{"formula": "Be3N2", "sg": "R3m", "xc": "r2SCAN+rVV10", "E_form [eV atom⁻¹]": -1.21, "measured": "Be3N2 (Ia-3): formation enthalpy -569 kJ/mol (298 K)"}
{"formula": "YAg₃Se₃", "sg": "#148", "xc": "HSEsol", "calculated band gap [eV]": 1.55}
{"formula": "normal spinel MgIn₂S₄", "xc": "r²SCAN", "net magnetic moment μ [μB per atom]": 0.00}
{"formula": "KNaLi2Mg2Si2S8", "sg": "P-4", "case": "temperature: 300", "xc": "Boltzmann equation in r2SCAN+rVV10", "direction-averaged lattice thermal conductivity κL at 300 K from dispersion-corrected r2SCAN [W/m·K]": 1.31, "κ_lat along the lowest-conductivity axis (T = 300 K, BTE, r²SCAN) [W/m·K]": 0.81, "ratio of largest to smallest principal lattice thermal conductivity at 300 K from the phonon Boltzmann equation at the r²SCAN level": 1.92, "mean phonon Γ/ω at 300 K (r2SCAN BTE) [%]": 4.90, "coherence fraction κC/(κP + κC) at 300 K from r2SCAN BTE calculations [%]": 30.00}
{"formula": "Zr₂Ir", "sg": "#140", "xc": "r²SCAN", "mean atomic volume [Å3/atom]": 20.4}
{"formula": "Ca₄Dy₂NiAl₂O₁₁", "sg": "#12", "case": "NM calculation", "xc": "r²SCAN", "ρ_calc [g/cm³]": 5.56}
{"formula": "TlCuO", "sg": "I-4m2", "case": "(110) surface", "xc": "r2SCAN+U", "ionization potential (IP) [eV]": 4.40}
{"formula": "Ga₂OF₄", "sg": "#165", "case": "(101̄0)-oriented surface", "xc": "r²SCAN", "surface energy per unit area [J/m²]": 0.89}
{"formula": "Pd2AuBe3", "sg": "P-3m1", "xc": "r²SCAN", "ρ_calc [g/cm³]": 10.35, "energy relative to competing phases [meV atom⁻¹]": 18, "cohesive energy [eV atom⁻¹]": 4.25, "density of states at the Fermi level [per eV per atom]": 0.34}
{"formula": "Mg₄As₂O", "sg": "#227", "xc": "r²SCAN", "mean atomic volume [Å3/atom]": 19.6}
{"formula": "defect chalcopyrite CdGa2Te4", "sg": "I-4", "case": "(101) surface", "xc": "r2SCAN+rVV10", "surface energy per unit area [J/m²]": 0.48}
{"formula": "InN", "sg": "P63mc", "xc": "r²SCAN", "calculated band gap [eV]": 0.00, "measured": "InN (wurtzite, P63mc): band gap 0.7 eV (298 K, approximate)"}
{"formula": "Ge₃NbN₅", "sg": "#164", "xc": "r²SCAN", "bulk elastic modulus [GPa]": 86}
{"formula": "α-ZnAl₂S₄", "xc": "HSE", "mean atomic volume [Å3/atom]": 18.0, "measured": "volume 17.88 Å³/atom (diffraction)"}
{"formula": "Ca₂Zr₃O₈", "sg": "#12", "xc": "r2SCAN0", "high-frequency dielectric constant": 3.38, "frequency of the softest optical mode at the Brillouin-zone center [cm-1]": 115, "highest Γ-point phonon frequency including LO–TO splitting [cm-1]": 713}
{"formula": "NaCdSb", "sg": "Pnma", "xc": "r²SCAN", "ρ_calc [g/cm³]": 5.29, "energy relative to competing phases [meV atom⁻¹]": 7, "cohesive energy [eV atom⁻¹]": 2.01}
{"formula": "SiTe2", "sg": "P-3m1", "xc": "vdW-DF-cx", "ρ_calc [g/cm³]": 5.85, "energy relative to competing phases [meV atom⁻¹]": 44, "density of states at the Fermi level [per eV per atom]": 0.55, "measured": "SiTe2 (phase not stated): density 4.39 g/cm³"}
{"formula": "CaTiO3", "sg": "Pbcm", "xc": "DD-r2SCANH", "DD-r²SCANH direct–fundamental gap difference Eg,dir − Eg [eV]": 0.07}
{"formula": "CaMg₂P₂", "sg": "#164", "xc": "Boltzmann equation in the hybrid HSE06", "relative weight of the Wigner coherence term in κ_lat at 300 K (BTE with the HSE06 hybrid functional) [%]": 1.45, "κph anisotropy ratio (max/min, 300 K, HSE06-BTE)": 1.15, "smallest eigenvalue of κ_lat (HSE06, phonon BTE, T = 300 K) [W/m·K]": 7.21, "average frequency-normalised phonon broadening at 300 K at the HSE06 level [%]": 1.2, "mean phonon thermal conductivity at 300 K from Boltzmann transport with the HSE06 hybrid functional [W/m·K]": 7.93}
{"formula": "Cu₂In₂Se₃S", "sg": "#5", "xc": "r²SCAN", "E_form [eV atom⁻¹]": -0.58}
{"formula": "Ag₃SnGe₃SiP₆", "sg": "#23", "case": "(111)-oriented surface", "xc": "r2SCAN+rVV10", "remark": "may be polar", "surface energy per unit area [J/m²]": 1.03}
{"formula": "Nb₂BAs", "sg": "#194", "xc": "r²SCAN", "ρ_calc [g/cm³]": 7.56, "energy relative to competing phases [meV atom⁻¹]": 20, "cohesive energy [eV atom⁻¹]": 6.26, "density of states at the Fermi level [per eV per atom]": 0.29}
{"formula": "Ca₄Ir₆O₁₉", "sg": "#197", "case": "wavelength: 633, thickness: 10", "xc": "r²SCAN", "optical reflectivity at a wavelength of 633 nm [%]": 15, "−ε′/ε″ (633 nm)": 0.00, "L*": 39, "CIELAB red–green component": 21, "b* (yellowness/blueness)": -20, "CIELAB chroma": 28}
{"formula": "HfSiO₄", "sg": "#141", "case": "temperature: 300", "xc": "r²SCAN", "lattice thermal conductivity along the c axis at 300 K (BTE, r2SCAN) [W/m·K]": 22.13, "κ_lat/α_linear (r2SCAN, 300 K) [MW/m]": 7.24, "measured": "thermal conductivity 11 W/(m K) (polycrystal, 295 K)"}
{"formula": "HfPd₂Ag₃", "sg": "#123", "xc": "phonons alone in r2SCAN, at 300 K", "electron λ_mfp (300 K, r2SCAN) [nm]": 15.8}
{"formula": "Lu₂GeI₂", "sg": "#166", "case": "temperature: 900, bands: hse06, carriers: electrons, doping: 19", "xc": "r2SCAN's bands fitted to HSE06's (with spin-orbit coupling)", "bandgap of the input band structure (HSE06 with SOC) [eV]": 0.47}
{"formula": "LaC₂", "sg": "#71", "xc": "r2SCAN, Reuss's bound at 300 K", "r2SCAN-calculated K_Reuss at 300 K [GPa]": 93.9, "measured": "LaC2 (tetragonal CaC2-type, I4/mmm): bulk modulus 76.3 GPa (300 K, synchrotron powder XRD in diamond anvil cell)"}
{"formula": "GdScS3", "sg": "Pnma", "xc": "HSE", "calculated band gap [eV]": 2.80, "measured": "band gap 2.1 eV (optical band gap)"}
{"formula": "ScTiO2(BO3)", "sg": "Cc", "case": "temperature: 300, grain: 20", "xc": "Boltzmann equation in PET-MAD, on a structure that the potential relaxed and DFT didn't", "ratio of coherences' conductivity κC to total lattice thermal conductivity at 300 K (Boltzmann equation, machine-learned force field) [%]": 11.69, "τ_4ph⁻¹/τ_tot⁻¹ for heat-carrying phonons at T = 300 K (machine-learned potential, Boltzmann equation) [%]": 4.5, "κ-weighted median phonon MFP (MLIP, BTE, 300 K) [nm]": 17.4, "BTE-calculated a-axis lattice thermal conductivity κL at T = 300 K using a machine learning potential (MLP) [W/m·K]": 5.66, "MLIP-BTE κl ∥ b at 300 K [W/m·K]": 4.35, "c-axis lattice thermal conductivity at 300 K from the Boltzmann transport equation with a machine-learned potential [W/m·K]": 6.18}
{"formula": "CsCr₃O₈", "sg": "#62", "xc": "r2SCAN+U", "E_form [eV atom⁻¹]": -1.96}
{"formula": "BiAsO₃", "sg": "#33", "xc": "a fit to the RPA's screening (on r2SCAN's bands)", "screening parameter [Å⁻¹]": 1.31}
{"formula": "YTaNb₂O₆", "sg": "#20", "case": "temperature: 300", "xc": "r²SCAN", "lattice thermal conductivity along the c axis at 300 K (BTE, r2SCAN) [W/m·K]": 9.47}